| crystal | symmetry | case | method | remark | maximum zone-center phonon frequency (no LO-TO splitting) [cm⁻¹] | expt. |
|---|---|---|---|---|---|---|
| half-Heusler ZrCoBi | - | -1.5% uniaxial deformation along [001], cell otherwise fixed | GGA-PBEsol | without LO-TO splitting | 231 | - |
| BaSrSnTiO$_{6}$ | F$\bar{4}$3m | at a pressure of 5 GPa | GGA-PBEsol | without LO-TO splitting | 816 | - |
| PbSnTe$_{2}$ | P4/mmm | uniaxial [100] strain of +0.75% | GGA-PBEsol | without LO-TO splitting | 87 | unstrained Pb0.5Sn0.5Te (alloy, cubic rocksalt, Fm-3m): highest zone-centre phonon = 41.13 cm⁻¹ (300 K, inelastic neutron scattering) |
| TaV$_{5}$C$_{4}$Si$_{2}$ | P$\bar{3}$m1 | - | PET-OMat-S (machine-learned potential) | without LO-TO splitting | 649 | - |
| GaAlAsSb | R3m | +1% biaxial strain in the (10-10) plane | GGA-PBE | without LO-TO splitting | 310 | - |
| LiCs2SbI6 | Fm-3m | pressure: 3 GPa | PET-OMAD-S (machine-learned potential) | without LO-TO splitting | 290 | - |
| BN | Fmm2 | uniaxial [100] strain of +2.4% | DFT-LDA | without LO-TO splitting | 1362 | unstrained BN (hexagonal layered (h-BN), P63/mmc): highest zone-centre phonon = 1365 cm⁻¹ (powder, Raman spectroscopy) |
| Ca$_{2}$LaNbO$_{6}$ | Pmm2 | - | MACE-MPA-0 (machine-learned potential) | without LO-TO splitting | 764 | - |